With r2SCAN+rVV10, we obtain for C10H5F4MnO2 (space group P-1, no. 2) a cell volume per atom of 10.6 A^3/atom. Experimentally, it has a volume of 12.01 Å³/atom (293 K, diffraction).

Calculations on SrIr3Si2 (space group P6/mmm) with DFT (r2SCAN) yield a cell volume per atom of 16.8 A^3/atom.

Calculations on Rb2AmP4O12 (space group I-4, no. 82) with DFT (r2SCAN) yield a cell volume per atom of 15.7 A^3/atom.

Calculations on C5H5Br3GaN (space group P21/c, no. 14) with r2SCAN+rVV10 yield a cell volume per atom of 16.0 A^3/atom. As measured, it has a volume of 16.45 Å³/atom (123 K, diffraction).

With r2SCAN+rVV10, we obtain for Tl2SbCl6 (space group Fm-3m) a cell volume per atom of 27.1 A^3/atom.

With r2SCAN+rVV10, we obtain for RbK3Np2Se6 (space group C2/m, no. 12) a cell volume per atom of 31.5 A^3/atom.

Calculations on YRuGa5 (space group P4/mmm, no. 123) with DFT (r2SCAN) yield a cell volume per atom of 18.0 A^3/atom.

Calculations on BaAg2Zn (space group R-3m, no. 166) with DFT (r2SCAN) yield a cell volume per atom of 26.4 A^3/atom.